Calculated properties

At the PBEsol+DMFT level, VS2 (space group R-3m) shows a highest long-lived on-site d-electron moment in the paramagnetic (PM) phase of 0.409 μ_B, a largest instantaneous d-electron local moment of 1.827 μ_B and a m*/m_band of 1.419.
According to r2SCAN, Mg2Zn3Se4Te (space group Imm2) (under 4 GPa pressure) has a minimum optical phonon frequency ω_min at the Γ point (imaginary modes negative) of 40.31 cm-1, a direction-averaged optical dielectric constant of 5.671 and a zero-frequency electronic refractive index (directional average) of 2.381.
At the r2SCAN level, HfZrC (space group P3m1) shows a resistivity–mean free path product in the basal plane of 13.00 10⁻¹⁶ Ω m² and an out-of-plane (c-axis) ρλ product of 31.72 10⁻¹⁶ Ω m².
At the LDA level, MoNi2Ga (space group P4/mmm) (constrained to the MoNi2Al lattice) (remark: doubtful) shows an average band velocity magnitude at E_F of 3.557 10⁵ m/s.
According to LDA, Ba2CaSeO6 (space group Fm-3m) has an average volume per atom of 13.2 Å³ per atom.
At the r2SCAN level, Mg2Hg2SSeTe2 (space group Cmm2) (on the lattice of Cd2Hg2SSeTe2) shows a minimum optical phonon frequency ω_min at the Γ point (imaginary modes negative) of 15.00 cm-1.
At the r2SCAN level, BAl3Sb4 (space group R3m) shows an electronic density of states near the Fermi level (within about 0.2 eV) of 0.030 states/eV per atom.
According to rVV10, Rb2Ca2H4ClF (space group I4/mmm) has an elastic tensor component C13 of 12.57 GPa, an elastic tensor component C33 of 89.64 GPa, an elastic tensor component C44 of 15.63 GPa, a ν_VRH of 0.233, a longitudinal sound speed in the polycrystalline material of 4.797 km s⁻¹ and a shear sound speed (polycrystalline) of 2.831 km s⁻¹.
At the r2SCAN level, HgTe (space group F-43m) (-1.2% biaxial strain in the (001) plane) (remark: without LO-TO splitting) shows a top zone-centre optical mode of 105 cm-1. In experiments on HgTe (zinc blende, F-43m), the highest zone-centre phonon is 116 cm⁻¹ (film, 1.5 K, resonant Raman scattering).
At the PET-MAD-S 1.6 (machine-learned potential) level, SrSiN2 (space group I-42d) shows a compression modulus of 141 GPa.
According to LDA, ZnLaPt2Al2 (space group P-3m1) (constrained to the MgLaPt2Al2 lattice) has an electronic density of states near the Fermi level (within about 0.2 eV) of 0.529 states/eV per atom.
At the PBEsol level, BaSrO4 (space group Cmmm) (+1% biaxial (100) strain at constant perpendicular cell length) shows a minimum optical phonon frequency ω_min at the Γ point (imaginary modes negative) of -126.8 cm-1, a direction-averaged optical dielectric constant of 3.504 and a zero-frequency electronic refractive index (directional average) of 1.872.
According to mBEEF, MgZn4Se5 (space group R-3m) has an electronic density of states near the Fermi level (within about 0.2 eV) of 0.165 states/eV per atom.
According to r²SCANh, LaBiO3 (space group R-3) (at 2 GPa) has a calculated smallest valence-to-conduction band gap at the same k-point of 3.911 eV.
At the PBEsol level, antiperovskite Mg3NBi (under 20 GPa pressure) shows an average volume per atom of 14.2 Å³ per atom.
According to WC, tungsten dinitride (WN2) (space group P-6m2) ((10-10) biaxial strain, ε = -1.2%) has a calculated smallest valence-to-conduction band gap at the same k-point of 1.519 eV.
According to r²SCAN+rVV10, BaBi2Te4 (space group R-3m) has a calculated band-gap energy of 0.78 eV.
According to MGGAC, Sr2SF2 (space group I4/mmm) has a conduction-band effective mass of 0.81 m_0.
According to PET-OMAD-S+D3(BJ) (machine-learned potential), LiYSSe (space group R3m) has a compression modulus of 53 GPa.
According to WC, Al2SiS (space group I-42d) (-1% uniaxial deformation along [100]) has a calculated smallest valence-to-conduction band gap at the same k-point of 1.407 eV.
According to LDA, NaTlSe2S (space group Cm) has an orientationally averaged effective hole mass (harmonic average) of 0.226 m_0.
At the r2SCAN level, LaSi2NbO8 (space group I-4m2) shows an average volume per atom of 11.9 Å³ per atom.
At the AM05 level, Be4S3O (space group P-43m) shows a direction-averaged optical dielectric constant of 5.232, a zero-frequency electronic refractive index (directional average) of 2.287 and a double refraction (n_e − n_o) of 0.000.
According to HSEsol, face-centered cubic iridium has an electronic density of states near the Fermi level (within about 0.2 eV) of 0.707 states/eV per atom and an average band velocity magnitude at E_F of 9.769 10⁵ m/s.